Computed values

Q: What does DFT-PBEsol give for SbAlN$_2$ in R$\bar{3}$m, No. 166 (remark: without LO-TO splitting)?
A: The maximum zone-center phonon frequency (no LO-TO splitting) is 523 cm⁻¹.

Q: What does DFT-PBEsol give for hcp rubidium in P6$_3$/mmc, No. 194 (remark: without LO-TO splitting)?
A: The maximum zone-center phonon frequency (no LO-TO splitting) is 50 cm⁻¹.

Task: estimate the DFT-PBEsol result for wurtzite cadmium sulfide in P6$_3$mc, No. 186 (under biaxial strain of +0.5% in the (0001) plane) (remark: without LO-TO splitting).
Answer: maximum zone-center phonon frequency (no LO-TO splitting) 294 cm⁻¹
In the lab, CdS (F-43m) shows a highest zone-centre phonon of 246 cm⁻¹ (film, 4.1 nm, 100 K, in situ resonant Raman).

Q: What does DFT-r2SCAN give for Mo$_3$Ag in Pm$\bar{3}$m, No. 221 (remark: without LO-TO splitting)?
A: The maximum zone-center phonon frequency (no LO-TO splitting) is 236 cm⁻¹.

Task: estimate the DFT-PBEsol result for dolomite CaMgC$_2$O$_6$ (remark: without LO-TO splitting).
Answer: maximum zone-center phonon frequency (no LO-TO splitting) 1441 cm⁻¹
Experimentally, it has a highest zone-centre phonon of 1441 cm⁻¹ (295 K, Raman).

Q: What does PET-OMAD-S (machine-learned potential) give for ordered Nb$_{0.5}$Ta$_{0.5}$Ru in Fm$\bar{3}$m, No. 225 (remark: without LO-TO splitting)?
A: The maximum zone-center phonon frequency (no LO-TO splitting) is 184 cm⁻¹.

Q: What does DFT-PBEsol give for VZr$_2$N$_3$ in I4/mmm, No. 139 (remark: not the ground state; without LO-TO splitting)?
A: The maximum zone-center phonon frequency (no LO-TO splitting) is 661 cm⁻¹.

Q: What does PET-OMAD-S (machine-learned potential) give for sudburyite (PdSb) in P63/mmc (remark: without LO-TO splitting)?
A: The maximum zone-center phonon frequency (no LO-TO splitting) is 198 cm⁻¹.